Q: What does DFT (PBEsol) give for tetragonal MnTe (manganese telluride) in I-4m2, no. 119 (pressurized to 3 GPa)?
A: The lattice constant a is 4.338 Å, the density is 5.516 g/cm³, the mean distance to the nearest neighbour is 2.615 Å, the shortest distance from Te to its first shell of neighbours is 2.615 Å, the longest distance from Te to its first shell of neighbours is 2.615 Å and the change in volume is -6.161 %.
As measured, MnTe (hexagonal, P63/mmc) at ambient pressure has a density of 6 g/cm³ (298 K).

Q: What does DFT (PBEsol) give for M′-neodymium tantalate?
A: The lattice constant a is 5.208 Å, the lattice constant b is 5.577 Å, the lattice constant c is 5.383 Å, the density is 8.330 g/cm³, the mean distance to the nearest neighbour is 1.997 Å and the β of the conventional cell is 97.14 °.
Experiment gives it a = 5.24 Å (on the paper's own axes).

Task: estimate the PBE+D3(BJ) result for rhombohedral LaZrBr2 in R3m, no. 160 ((0001) biaxial strain, ε = -1%).
Answer: lattice constant a 3.652 Å, lattice constant c 29.52 Å, density 5.699 g/cm³, mean distance to the nearest neighbour 2.907 Å, shortest distance from Zr to its first shell of neighbours 2.778 Å and longest distance from Zr to its first shell of neighbours 2.778 Å

Q: What does PBE+D3(BJ) give for orthorhombic NbW3S8 in Pmm2, no. 25?
A: The lattice constant a is 3.191 Å, the lattice constant b is 11.98 Å, the lattice constant c is 5.533 Å, the density is 7.074 g/cm³, the mean distance to the nearest neighbour is 2.413 Å and the shortest distance from Nb to its first shell of neighbours is 2.436 Å.

Task: estimate the DFT (PBE) result for ZrTi2V2N5 in Immm (+1% biaxial strain in the (001) plane).
Answer: lattice constant a 3.061 Å, lattice constant b 4.348 Å, lattice constant c 14.95 Å, density 5.989 g/cm³, mean distance to the nearest neighbour 2.102 Å and shortest distance from Ti to its first shell of neighbours 2.079 Å

Task: estimate the DFT (PBEsol) result for Cr4MnFeB4 in P4/m (-0.75% uniaxial strain along [001]).
Answer: lattice constant a 5.460 Å, lattice constant c 2.857 Å, density 7.056 g/cm³, mean distance to the nearest neighbour 2.021 Å, shortest distance from B to its first shell of neighbours 1.804 Å and longest distance from B to its first shell of neighbours 1.804 Å

Task: estimate the DFT (PBE) result for tetragonal Pb2SnTi3O9 in P4/mmm, no. 123.
Answer: lattice constant a 3.962 Å, lattice constant c 11.88 Å, density 7.307 g/cm³ and mean distance to the nearest neighbour 2.141 Å

Q: What does DFT (PBEsol) give for Ba3In2O5Cl2 in I4/mmm?
A: The lattice constant a is 4.234 Å, the lattice constant c is 24.78 Å, the density is 5.924 g/cm³ and the mean distance to the nearest neighbour is 2.428 Å.
Measurements on it find a = 4.236, c = 24.929 Å.